Compound & Space group & System & Theory & Remark & Result & experiment \\
\hline
MgB16N16 & R3m & start: r²SCAN & G0W0@r2SCAN & - & lowest direct QP gap from one-shot GW starting from r2SCAN 4.69 eV; difference between the direct and fundamental band gaps (G0W0 from r2SCAN) 1.38 eV & - \\
MnCo$_{3}$Se$_{2}$S$_{6}$ & R-3, No. 148 & - & r2SCAN meta-GGA & - & maximum local moment m$_{max}$ 4.23 μB; magnetisation μ$_{0M}$ 0.49 T; modulus of the electron spin polarization P(E$_{F}$) 100 %; lowest energy among non-FM spin configurations, referenced to FM 78 meV per magnetic atom & - \\
Sn$_{4}$Pt(01-12) & P3$_{1}$21, No. 152 & - & r2SCAN meta-GGA & - & surface energy per unit area 0.5 J/m² & - \\
Hf$_{8}$Sc$_{7}$SrN$_{16}$ & R-3m, No. 166 & - & r2SCAN meta-GGA & - & D$_{calc}$ 9.03 g/cm^3; E$_{coh}$ per atom 6.93 eV per atom; DOS at the Fermi level 0.212 per eV per atom & - \\
BiS & P-3m1, No. 164 & - & r2SCAN+rVV10 & - & net spin moment 0.0 μ_B/atom & - \\
InScI$_{6}$ & R3, No. 146 & - & DD-r2SCANH with spin-orbit coupling & - & calculated band gap E$_{g}$ 2.8 eV & - \\
Ag15CuNbP15N32 & I-4 & - & r2SCANh & - & D$_{calc}$ 6.28 g/cm^3; energy above the convex hull of competing phases 115 meV/atom & - \\
Cr7IrNb8O32 & P-1 & - & r2SCAN+U & - & bulk modulus B$_{0}$ 187 GPa & - \\
Cs8Ga27As19 & R3 & - & r2SCAN+rVV10 & - & D$_{calc}$ 5.61 g/cm^3; energy above the convex hull of competing phases -1 meV/atom; E$_{coh}$ per atom 3.16 eV per atom & - \\
BiDy$_{3}$Rb$_{4}$O$_{8}$ & P6$_{3}$/mmc, No. 194 & - & HSE06 hybrid DFT & - & volume 17 Å³/atom & - \\
ZnMg$_{2}$TeO$_{6}$ & Pna2$_{1}$, No. 33 & - & HSE06 hybrid DFT & - & calculated band gap E$_{g}$ 4.3 eV & - \\
SmOBr & P4/nmm & - & r2SCAN meta-GGA & - & volume 22 Å³/atom & volume = 20.50 Å³/atom (diffraction) \\
BiLa$_{3}$O$_{3}$ & Pnnm, No. 58 & - & r2SCAN meta-GGA & - & volume 22 Å³/atom & - \\
Co$_{12}$K$_{3}$Ge$_{2}$As$_{34}$ & C2/m, No. 12 & - & r2SCAN meta-GGA & - & E$_{f}$ -0.3 eV per atom & - \\
TcTi$_{11}$Pb$_{12}$O$_{35}$F & Fmm2, No. 42 & - & HSEsol & - & calculated band gap E$_{g}$ 1.3 eV & - \\
Zr$_{8}$O$_{2}$N$_{7}$ & P-3m1, No. 164 & - & r2SCAN meta-GGA & - & net spin moment 0.0 μ_B/atom & - \\
Y$_{9}$Ba$_{2}$B$_{12}$ & P321, No. 150 & - & r2SCAN+rVV10 & the magnetic order is undecided & maximum local moment m$_{max}$ 0.21 μB; magnetisation μ$_{0M}$ 0.08 T; modulus of the electron spin polarization P(E$_{F}$) 6 % & - \\
Ag & Cm, No. 8 & - & r2SCAN+rVV10 & - & E$_{f}$ 0.0 eV per atom & - \\
CuRhAs(100) & Pnma, No. 62 & - & r2SCAN meta-GGA & - & surface energy per unit area 0.9 J/m² & - \\
TaAg$_{3}$Te$_{4}$ & P-43m, No. 215 & hydrogen interstitial defect (H$_{\mathrm{i}}$) & the study of a defect (r2SCAN, against HSE06's band edges) & - & formation energy of the defect with the Fermi level at mid-gap, under growth conditions that favour it 1.83 eV & - \\
Ca$_{3}$GeSe$_{2}$S$_{2}$ & P3$_{1}$, No. 144 & - & r2SCAN+rVV10 & - & calculated band gap E$_{g}$ 1.2 eV & - \\
Chevrel-phase Mo$_{3}$Te$_{4}$ & - & - & r2SCAN meta-GGA & - & bulk modulus B$_{0}$ 37 GPa & - \\
PdRe$_{4}$V$_{2}$Ti$_{3}$(112) & P4/mmm, No. 123 & - & r2SCAN meta-GGA & - & surface energy per unit area 3.2 J/m² & - \\
Sn$_{2}$PtTe & P-3m1, No. 164 & - & r2SCAN+rVV10 & - & volume 26 Å³/atom & - \\
Ti3NbTc4 & I4/mmm & - & r2SCAN meta-GGA & - & net spin moment 0.0 μ_B/atom & - \\
SiO2 & Pm-3m & - & r2SCAN meta-GGA & - & volume 23 Å³/atom & SiO2 (P3221): volume = 13.03 Å³/atom (diffraction) \\
Be$_{4}$Se$_{3}$S & P3m1, No. 156 & - & HSE06 hybrid DFT & - & volume 16 Å³/atom & - \\
Al2VO4 & Imma & neutral V vacancy, V-rich & r2SCAN+U & - & E$_{f}$ 0.7 eV & - \\
Ba$_{24}$HgHf$_{5}$O$_{36}$ & P1, No. 1 & - & r2SCAN0 & - & volume 18 Å³/atom & - \\
ZrHfI$_{8}$ & P2, No. 3 & - & the study of doping limits (r2SCAN+rVV10, against HSE06's band edges) & - & CBM energy minus n-type Fermi-level pinning energy -0.63 eV & - \\
Ge$_{3}$SiO$_{8}$ & C2/m, No. 12 & - & r2SCAN meta-GGA & - & net spin moment 0.0 μ_B/atom & - \\
NbGaGe & Fdd2 & - & r2SCAN+rVV10 & - & bulk modulus B$_{0}$ 152 GPa & - \\